{"compound": "Ru2Sn3Pb", "space_group": "Fmm2, no. 42", "method": "HSE12", "mean atomic volume [Å³/atom]": 19.6}
{"compound": "Ag2PbS3", "space_group": "Cc, no. 9", "method": "r2SCAN", "mean atomic volume [Å³/atom]": 25.4}
{"compound": "Zr3TaSi2", "space_group": "P-3m1, no. 164", "method": "PBEsol", "mean atomic volume [Å³/atom]": 17.8}
{"compound": "C8H5IN4", "space_group": "P-1, no. 2", "system": "at 3 GPa", "method": "vdW-DF3-opt2", "mean atomic volume [Å³/atom]": 10.2}
{"compound": "Hf3Nb3Ru4Ir2", "space_group": "P4/mmm, no. 123", "method": "HSEsol", "mean atomic volume [Å³/atom]": 16.0}
{"compound": "Sc2AuGa3", "space_group": "P3m1", "method": "OFR2", "mean atomic volume [Å³/atom]": 17.9}
{"compound": "SnCdTe2", "space_group": "R3m", "method": "PBEsol", "mean atomic volume [Å³/atom]": 38.8}
{"compound": "MgHg2ZnO4", "space_group": "Pmm2, no. 25", "method": "rev-vdW-DF2", "mean atomic volume [Å³/atom]": 13.3}
{"compound": "GdLaO3", "space_group": "P6_3/mmc, no. 194", "method": "PBEsol", "mean atomic volume [Å³/atom]": 17.0}
{"compound": "Sr2RhCoSi2", "space_group": "P-4m2", "method": "r2SCAN", "mean atomic volume [Å³/atom]": 24.0}
{"compound": "fluorite-type NiSi2", "system": "+1.5% biaxial strain in the (001) plane", "experiment": "unstrained NiSi2 (Fm-3m): volume = 13.17 Å³/atom (diffraction)", "method": "GFN1-xTB (tight binding)", "mean atomic volume [Å³/atom]": 15.0}
{"compound": "C6H14Fe2N4O4Se2", "space_group": "P-1, no. 2", "method": "HSE06+D3", "mean atomic volume [Å³/atom]": 11.2}
{"compound": "Sc4S3", "space_group": "Cmmm", "system": "-4.5% biaxial strain in the (001) plane", "method": "PET-OMat-S (machine-learned potential)", "mean atomic volume [Å³/atom]": 18.2}
{"compound": "AgGaSe2", "space_group": "P3m1", "experiment": "AgGaSe2 (I-42d): volume = 24.42 Å³/atom (diffraction)", "method": "r2SCAN", "mean atomic volume [Å³/atom]": 21.9}
{"compound": "Hg3SSe2", "space_group": "P3m1, no. 156", "system": "+1% uniaxial strain along [0001]", "method": "PBEsol", "mean atomic volume [Å³/atom]": 27.9}
{"compound": "In2SnAs", "space_group": "P6_3/mmc, no. 194", "method": "r2SCAN", "mean atomic volume [Å³/atom]": 25.8}